Calculated properties

Sc2Co (I4/mcm) by RPBE -> magnetic moment 0.0 μB/atom
2-manganese tetraphosphide (P-1) by revPBE -> magnetic moment 0.0 μB/atom
C40 niobium disilicide by revPBE+D3 -> magnetic moment 0.0 μB/atom
pseudo-hollandite TlCr5Se8 by HSEsol -> magnetic moment 1.1 μB/atom
shandite-type Co3Sn2S2 by rVV10 -> magnetic moment 0.1 μB/atom [experimental value: saturation moment per atom = 0.1412 μB (single crystal, 50 K, saturation magnetisation from M-H loop)]
Pd2HfGa (Fm-3m) by AM05 -> magnetic moment 0.0 μB/atom
AuBe5-type ZrNi5 (F-43m) by revPBE -> magnetic moment 0.1 μB/atom
tetragonal dimanganese antimonide (P4/nmm) by DFT-LDA (remark: in its own antiferromagnetic order) -> magnetic moment 0.0 μB/atom [experimental value: saturation moment per atom = 0.553 μB (polycrystal, SQUID magnetometry)]
Gd4GaSbS9 (Aea2) by PBE+D3 -> magnetic moment 0.0 μB/atom
B2 iron monoaluminide by rVV10 -> magnetic moment 0.3 μB/atom
Ca3Cr2Si3O12 (Ia-3d) by HSEsol (remark: in its own antiferromagnetic order) -> magnetic moment 0.0 μB/atom
Heusler Ru2MnSi by B3LYP (remark: in its own antiferromagnetic order) -> magnetic moment 0.0 μB/atom
CeCo3B2 (P6/mmm) by r2SCANh -> magnetic moment 0.0 μB/atom
inverse spinel cobalt ferrite (Imma) by DFT (PBEsol) -> magnetic moment 0.4 μB/atom [experimental value: CoFe2O4 (spinel, Fd-3m): saturation moment per atom = 0.529 μB]
trirutile cobalt antimonate by B3LYP (remark: in its own antiferromagnetic order) -> magnetic moment 0.0 μB/atom
monoclinic sodium nickelate by DFT-LDA (remark: in its own antiferromagnetic order) -> magnetic moment 0.0 μB/atom